Co6MgSi6 (P6/mmm, No. 191), on the lattice of MgCo6Ge6 | LDA | theoretical E_gap: 0.0 eV
alpha-SnO (P4/nmm, No. 129), -1.2% biaxial strain in the (001) plane | PBE+D3 | theoretical E_gap: 0.0 eV; vs lab value: unstrained SnO (P4/nmm): band gap = 0.7 eV (indirect, optical absorption)
Sn8PtPd (C222, No. 21), -1.5% uniaxial strain along [100] | GGA-PBE | theoretical E_gap: 0.0 eV
4H-SiC, +1.5% biaxial strain in the (0001) plane, other dimensions held | GW (G0W0@PBE) | theoretical E_gap: 3.0 eV; vs lab value: unstrained SiC (4H, P63mc): band gap = 3.2 eV (300 K)
Mg2H2SnO5 (Imm2, No. 44) | PBE0@PBE | theoretical E_gap: 5.0 eV
TiNb3Rh6Al2 (P-3m1) | r²SCAN | theoretical E_gap: 0.0 eV
A15 GaMo3 | LAK | theoretical E_gap: 0.0 eV; vs lab value: band gap = 0 eV (a metal, no gap)
rhombohedral GaF3 | GGA-PBEsol | theoretical E_gap: 5.0 eV; vs lab value: band gap = 9.8 eV